Ag1 Au3 In4 Te8 (space group P1) by r²SCAN+rVV10 => elongation of the Wulff polyhedron 1.28, equilibrium crystal shape (ECS) flatness 1.03, ⟨γ⟩_Wulff 0.35 J/m^2, E_f of a 5 nm nanoparticle -0.167 eV per atom, sphericity of the Wulff shape 0.91
BaAu2In2 (space group Pnma) by DFT-HSE06 => calculated band gap Eg 0.0 eV
Bi16 Mn1 O56 Sn15 (space group P-1) by DFT-r2SCAN => ΔHf -1.6 eV per atom
double perovskite barium nickel tungstate by r²SCAN+U => E_f(V_O) at the surface 3.20 eV
Mo4 Si3 Ta1(110) surface (space group I4/mcm), sites: 2 by RPA, on RPBE's structures => ΔE_ads of CO at the RPA level -1.97 eV
Ru1 Si1 Ti1 (space group Ima2) by DFT-r2SCAN => ΔHf -0.9 eV per atom
Fe2Co3Ga (space group P-3m1) by DFT-r2SCAN => V/N 11 Å³ per atom
titanium orthosilicate (TiSiO4) (space group F-43m) by G₀W₀@r²SCAN => calculated electronic energy gap Eg in the G0W0 approximation 7.49 eV
N3 Na1 Si2 (space group Cmc21) by DFT-r2SCAN => ⟨γ⟩_Wulff 1.83 J/m^2
IrAsTe (space group P213) by DFT-r2SCAN => magnetization M 0.0 Bohr magnetons per atom
Sc3Sn (space group P63/mmc), (10-10) surface by DFT-r2SCAN => surface formation energy 1.2 J/m^2
Ca2GaSn (space group Amm2) by DFT-r2SCAN => V/N 28 Å³ per atom
Ba3 Ga2 N4 (space group Pnna) by r²SCAN+rVV10 => ΔHf -0.8 eV per atom
ScPd5 (space group P6/mmm) by DFT-r2SCAN => density ρ 9.35 g cm⁻³, energy above the lowest-energy combination of other phases 266 meV atom⁻¹, cohesive energy Ec 4.43 eV per atom, DOS(EF) 0.79 per eV per atom
Fe1 Se4 V2 (space group C2/m) by DFT-r2SCAN => maximum local moment m_max 3.49 μB, volume magnetization μ0M 0.00 T, spin polarization ratio at the Fermi energy (absolute value) 0.00 %, lowest energy among non-FM spin configurations, referenced to FM -13 meV per magnetic atom
C2 O1 Zr6(103) surface (space group Pnnm) by DFT-r2SCAN => surface formation energy 2.1 J/m^2
B11 TiAg (space group P4/nmm) by DFT-r2SCAN => elongation of the Wulff polyhedron 1, equilibrium crystal shape (ECS) flatness 1.7, Wulff area fraction of the main facet family 33 %, ⟨γ⟩_Wulff 1.46 J/m^2, E_f of a 5 nm nanoparticle 0.154 eV per atom, sphericity of the Wulff shape 0.90
Bi1 Cl1 F3 Rb1 (space group Pbca) by G₀W₀@r²SCAN (with r²SCAN's spin-orbit coupling added) => calculated spin-orbit-corrected G0W0 minimum direct gap 6.75 eV, calculated direct QP gap minus fundamental QP gap (G_0W_0, SOC included) 0.11 eV
BaVWO6 (space group C2/c) by r²SCAN+U => ΔHf -2.6 eV per atom
N2 O1 S3 (space group Cc) by DFT-HSE06 => calculated Eg^dir 3.14 eV
Ca2 O3 Sr1 (space group P-3m1) by DFT-r2SCAN => density ρ 4.02 g cm⁻³, energy above the lowest-energy combination of other phases 25 meV atom⁻¹, cohesive energy Ec 5.52 eV per atom
Cr2GaC MAX phase (space group P63/mmc), (0001) surface by DFT-PBEsol => surface formation energy 2.5 J/m^2
manganese distannide (MnSn2) (space group I4/mcm) by DFT-r2SCAN => shear modulus 41 GPa, Young's modulus E 99 GPa
Ca16 O32 Ru1 Si7 (space group P1) by DFT-r2SCAN => ΔHf -3.2 eV per atom
MgNiGe2O6 (space group R3), (10-14) surface by r²SCAN+U => surface formation energy 1.4 J/m^2
Cl4 Cu1 Li1 (space group P21/c) by an optimally tuned hybrid (PBE-based, with a spin-orbit correction) => calculated Eg^dir − Eg (optimally tuned hybrid) 0.17 eV
calcium zirconium trioxide (CaZrO3) (space group R-3), elements: metals by DFT-r2SCAN => lowest formation energy of an AB + BA antisite defect pair 1.59 eV
Na3GdI2Br4 (space group P21/c), (010) surface by DFT-r2SCAN => VBM depth below vacuum 6.9 eV
Ba5 Co5 O14 (space group P-3m1) by DFT-r2SCAN => maximum local moment m_max 2.78 μB, volume magnetization μ0M 0.39 T, lowest energy among non-FM spin configurations, referenced to FM 1 meV per magnetic atom
zircon-type calcium chromate(VI) by r²SCAN+rVV10 => V/N 13 Å³ per atom; vs observed: volume = 13.89 Å³/atom (diffraction)
Cu1 Ho2 Si3 (space group Fmmm) by DFT-r2SCAN (remark: 4f moments left out) => magnetization M 0.0 Bohr magnetons per atom
Mn1 Pd7 (space group Fm-3m) by DFT-r2SCAN => elongation of the Wulff polyhedron 1, equilibrium crystal shape (ECS) flatness 1, Wulff area fraction of the main facet family 55 %, ⟨γ⟩_Wulff 1.64 J/m^2, E_f of a 5 nm nanoparticle -0.005 eV per atom, sphericity of the Wulff shape 0.95